Computed values

Task: estimate the HISS result for the (11-20) facet of BaMgAsH [P3m1, #156] (thickness t = 9.0 Å).
Answer: calculated smallest direct gap 2.791 eV

Task: estimate the N12-SX result for the (110) facet of BaSrSi [F-43m, #216] (thickness t = 10.9 Å).
Answer: calculated smallest direct gap 0.699 eV

Q: What does HSE06 give for the (010) facet of Sr2GeNAs [P21/m, #11] (thickness t = 5.9 Å)?
A: The calculated smallest direct gap is 0.890 eV.

Task: estimate the PBEsol result for the (010) surface of CdZn3Te4 [Cm] (8.7 Å film).
Answer: calculated smallest direct gap 1.722 eV

Q: What does PBEsol give for the (010) facet of Na2HOBr [P21/m, #11] (thickness t = 3.7 Å) (remark: doubtful: this method may have relaxed the cell to another structure than the given one)?
A: The calculated smallest direct gap is 3.572 eV.

Task: estimate the optB88-vdW result for Cs2Te3 [Cmc21, #36].
Answer: calculated smallest direct gap 0.716 eV

Q: What does SCAN+rVV10 give for In2GaP2As [Cm, #8]?
A: The calculated smallest direct gap is 0.677 eV.

Q: What does LDA give for an atomically thin sheet of Te2As2S [R-3m, #166] (1-layer)?
A: The calculated smallest direct gap is 1.037 eV.

Task: estimate the HSE06 result for the (010) surface of Li3Tl2Br5 [C2/m] (4.2 Å film).
Answer: calculated smallest direct gap 4.952 eV

Q: What does HSE06 give for the (010) facet of Cd4HgS4Se [Cm, #8] (thickness t = 4.2 Å)?
A: The calculated smallest direct gap is 2.765 eV.

Task: estimate the HISS+SOC result for the (010) facet of SrMg2O3 [Immm, #71] (thickness t = 4.1 Å).
Answer: calculated smallest direct gap 5.084 eV

Q: What does PBEsol give for the (010) facet of Ge3Si [Pmm2, #25] (hydrogen-terminated film, 6.5 Å thick)?
A: The calculated smallest direct gap is 0.816 eV.

Q: What does PBEsol+D3(BJ) give for the (010) surface of BeZnTe2 [Cm] (6.2 Å film)?
A: The calculated smallest direct gap is 2.019 eV.

Task: estimate the r2SCAN+D3(BJ) result for an atomically thin sheet of CdPSe2S [C2/m, #12] (2 ML).
Answer: calculated smallest direct gap 2.326 eV

Task: estimate the LAK result for the (110) facet of perite PbBiO2Cl (thickness t = 10.2 Å).
Answer: calculated smallest direct gap 2.853 eV
When PbBiO2Cl (Cmcm) is measured, the optical gap is 2.45 eV (at an unstated temperature, by diffuse reflectance, on a powder).

Task: estimate the r2SCAN result for CsSnSb [P63mc, #186].
Answer: calculated smallest direct gap 0.511 eV

Task: estimate the PBEsol result for the (11-20) facet of CsRhSe2 [P-3m1, #164] (thickness t = 11.6 Å).
Answer: calculated smallest direct gap 0.343 eV

Q: What does HISS give for the (001) surface of SnGe2 [I41/amd] (13.5 Å film, hydrogen-capped)?
A: The calculated smallest direct gap is 1.101 eV.

Q: What does HSE06 give for the (010) surface of Cd5S3SeTe [Imm2] (8.5 Å film)?
A: The calculated smallest direct gap is 1.822 eV.

Task: estimate the HISS result for orthorhombic perovskite YGaO3.
Answer: calculated smallest direct gap 6.889 eV

Q: What does rev-vdW-DF2 give for an atomically thin sheet of NiO2 [P63mc, #186] (3 ML)?
A: The calculated smallest direct gap is 1.387 eV.

Task: estimate the MS0 result for HgZn4S3Se2 [Imm2, #44].
Answer: calculated smallest direct gap 1.363 eV

Task: estimate the PBEsol result for the (10-11) surface of InSnBr3 [R-3] (12.8 Å film).
Answer: calculated smallest direct gap 1.862 eV

Q: What does PBEsol give for AgGaOS [P21/c]?
A: The calculated smallest direct gap is 0.721 eV.

Q: What does HSEsol give for the (100) facet of GaAl2As3 [Cmc21, #36] (thickness t = 12.0 Å)?
A: The calculated smallest direct gap is 2.328 eV.

Q: What does N12-SX give for the (010) surface of LiLa2O3H [Immm] (3.7 Å film)?
A: The calculated smallest direct gap is 4.240 eV.

Q: What does r2SCAN+D4 give for InGaNAs [Pmc21, #26] (remark: doubtful: the gap is so narrow that the bands may be crossed or inverted)?
A: The calculated smallest direct gap is 0.046 eV.

Task: estimate the HSE06 result for the (100) facet of Na2BaSiSe4 [I-42m, #121] (thickness t = 11.1 Å).
Answer: calculated smallest direct gap 3.095 eV

Q: What does HISS give for the (010) facet of Y4N2S2Se [C2/m, #12] (thickness t = 5.7 Å)?
A: The calculated smallest direct gap is 2.077 eV.

Q: What does r2SCAN give for the (010) surface of GaAl4As2Sb3 [Cm] (8.4 Å film)?
A: The calculated smallest direct gap is 1.217 eV.

Task: estimate the HSEsol result for a (010)-oriented slab of BaZnP (approximately 12 Å thick, indexed in the unit cell of the ordered structure).
Answer: calculated smallest direct gap 0.653 eV

Q: What does PBEsol give for Al2PSb [R3m, #160]?
A: The calculated smallest direct gap is 0.518 eV.